DFT results

C9H7NO4Zn (C2/c, no. 15), O vacancy, 8f lattice site located at 0.06, 0.1, 0.57
functional: r2SCAN+rVV10 with HSE06 band edges
unpaired electrons (charge +2): 0.00
unpaired electrons (charge +1): 1
unpaired electrons (charge 0): 0.00
unpaired electrons (charge -1): 1

lanthanum fluoride (LaF3) (P63/mmc, no. 194), (0001)-oriented surface, outermost layer F, subsurface LaF, from the bulk band edges
functional: HSE06
ionization potential: 9.91 eV
measured: LaF3 (P-3c1): ionisation energy = 11.7 eV (film, ultraviolet photoemission threshold)

sodium metathioborate (NaBS2) (R-3c, no. 167), (11-20)-oriented surface, outermost layer Na2S, subsurface S
functional: r2SCAN
outer atoms move out from slab middle (Na): -0.36 Å
outer atoms move out from slab middle (S): 0.05 Å

Ga5As3Se3 (Pmm2, no. 25), Mg substitutional on Ga, on the 2g position, fractional coordinates 0, 0.34, 0.01
functional: r2SCAN+rVV10 with HSE06 band edges
remark: further charges may be stable
transition level above valence band (0/-1): 0.54 eV
transition level below conduction band (0/-1): 0.93 eV

In(TeO3)Cl (P21/c)
functional: r2SCAN+rVV10
calculated least direct gap: 3.67 eV
calculated band gap with spin-orbit coupling: 3.56 eV

AgAlTeSe (I212121), Al vacancy, in the growth that favours it most
functional: r2SCAN+rVV10 with HSE06 band edges
formation energy with Fermi level in mid gap: 1.84 eV

Eu3Bi2S4F4(103) slab (I4/mmm, no. 139), outermost layer S (out of SF), subsurface Bi, F (out of SF) and Eu
functional: r2SCAN+rVV10
work function: 3.88 eV

Sr2Sn (Pnma, no. 62), Sn vacancy, under the most favorable growth conditions for the defect
functional: r2SCAN with HSE06 band edges
remark: further charges may be stable
formation energy with Fermi level at valence band top (charge +3): 0.22 eV
formation energy with Fermi level at valence band top (charge +2): -0.09 eV
formation energy with Fermi level at valence band top (charge +1): 0.22 eV
formation energy with Fermi level at valence band top (charge 0): 0.75 eV

Mg2ZnSe2S (Cmc21, no. 36), Ni substitutional on Mg, under the most favorable growth conditions for the defect
functional: r2SCAN with HSE06 band edges
formation energy with Fermi level at valence band top (charge +2): 0.92 eV
formation energy with Fermi level at valence band top (charge +1): 0.09 eV
formation energy with Fermi level at valence band top (charge 0): 0.65 eV
formation energy with Fermi level at valence band top (charge -1): 3.19 eV
formation energy with Fermi level at valence band top (charge -2): 7.44 eV

SrY2Si3O10 (P-1), Mg on Y's site, site 2i at 0.34 0.24 0.69
functional: r2SCAN with HSE06 band edges
remark: further charges may be stable
zero phonon line (electron capture at charge 0): 4.94 eV
relaxation energy (electron capture at charge 0): 1.37 eV
mean phonon energy (electron capture at charge 0): 73 meV
lower bound on the Huang Rhys factor (electron capture at charge 0): 18.9
classical barrier to nonradiative capture (electron capture at charge 0): 2.32 eV
emission peak if radiative (electron capture at charge 0): 3.57 eV

Sr3ZnPtO6 (R-3c), Pt on Zn's site
functional: r2SCAN with HSE06 band edges
transition level above valence band (+2/+1): 0.54 eV
transition level below conduction band (+2/+1): 3.86 eV
transition level above valence band (+1/0): 0.85 eV
transition level below conduction band (+1/0): 3.54 eV
transition level above valence band (0/-1): 3.31 eV
transition level below conduction band (0/-1): 1.08 eV

lanthanum arsenate (LaAsO4) (I41/a, no. 88), As vacancy, under the most favorable growth conditions for the defect
functional: r2SCAN with HSE06 band edges
remark: further charges may be stable
formation energy with Fermi level at valence band top (charge -3): 15.48 eV
formation energy with Fermi level at valence band top (charge -4): 19.08 eV
formation energy with Fermi level at valence band top (charge -5): 21.91 eV

BiInS3 (P21/m, no. 11), Bi vacancy
functional: r2SCAN+rVV10 with HSE06 band edges
unpaired electrons (charge +2): 1
unpaired electrons (charge +1): 0.00
unpaired electrons (charge -1): 0.00
unpaired electrons (charge -3): 0.00

barium calcium tungstate (Ba2CaWO6) (I4/m, no. 87), K substitutional on Ba
functional: r2SCAN with HSE06 band edges
zero phonon line (electron capture at charge 0): 3.36 eV
relaxation energy (electron capture at charge 0): 1.46 eV
mean phonon energy (electron capture at charge 0): 52 meV
lower bound on the Huang Rhys factor (electron capture at charge 0): 28.3
classical barrier to nonradiative capture (electron capture at charge 0): 0.62 eV
emission peak if radiative (electron capture at charge 0): 1.90 eV

YRhB4 (Pbam, no. 55), neutral B vacancy, B-rich environment, lattice site 4h, frac. coords 0.11 0.55 0.5
functional: r2SCAN
unrelaxed formation energy: 1.54 eV
change of net moment: 0.0 μB

ScxY1−xAlO3 (x = 0.125) (Pnma, no. 62), random alloy
functional: r2SCAN
volume: 10.1 Å³ per atom